Computed values

| Formula | Symmetry | Case | Theory | Remark | Result | experiment |
|---|---|---|---|---|---|---|
| InGaS$_{3}$ | P6$_{1}$, hexagonal | (0001) biaxial strain, ε = -2% | DFT-r2SCAN | - | strain energy E$_{s}$ 4.540 meV per atom; average of the two in-plane principal stresses (tension taken as positive) -1.486 GPa | - |
| HfZr2SSe5 | P3m1 | - | HSE06+D3(BJ) | - | computed lowest direct band-gap energy E$_{dir}$ 1.765 eV | - |
| CsInZnSe$_{2}$ | Cmme, orthorhombic | - | DFT-r2SCAN | - | atomic volume 34.0 Å³/atom | - |
| W3MoO12 | I4mm | -1.2% uniaxial strain along [100] | TASK | doubtful | extinction coefficient κ (λ = 589 nm) 0.088 | - |
| Mn$_{3}$IrN | Pm$\bar{3}$m, cubic | - | DFT-r2SCAN | not the ground state; doubtful | E$_{form}$ 0.09 eV atom⁻¹ | - |
| TiSn2S4Se2 | Cm | - | PET-MAD-S 1.6+D3(BJ) (machine-learned potential) | - | compression modulus 35 GPa | - |
| ordered Sn$_{0.5}$Ge$_{0.5}$ | C2/m, monoclinic | - | DFT-r2SCAN | - | smallest first-neighbour distance of germanium 2.588 angstrom; first-shell Ge bond distance (max.) 2.588 angstrom | - |
| Li2Ge2Te3 | C2/m | - | DFT-HSE06 | - | atomic volume 29.0 Å³/atom | - |
| WMo$_{3}$S$_{4}$Se$_{2}$Te$_{2}$ | P3m1, trigonal | P3m1 ordered phase, 8% dissimilar pairs | rev-vdW-DF2 | - | computed energy band gap 0.00 eV | - |
| TaCu$_{6}$Al$_{5}$ | Cmmm, orthorhombic | (001) biaxial strain, ε = +0.8% | vdW-DF-cx | - | average DOS within approximately ±0.4 eV of the Fermi level 0.394 states/eV per atom | - |
| CaIrO3-type iron(III) oxide | - | (010) biaxial strain, ε = -1.2% | PET-OMat-S (machine-learned potential) | - | atomic volume 9.8 Å³/atom | unstrained Fe2O3 (R-3c): volume = 10.06 Å³/atom (diffraction) |
| Ga$_{7}$P$_{4}$Sb$_{3}$ | R3m, rhombohedral | (11$\bar{2}$0) biaxial strain, ε = -0.75% | DFT-r2SCAN | - | out-of-plane strain normal to (11$\bar{2}$0) 0.463 % | - |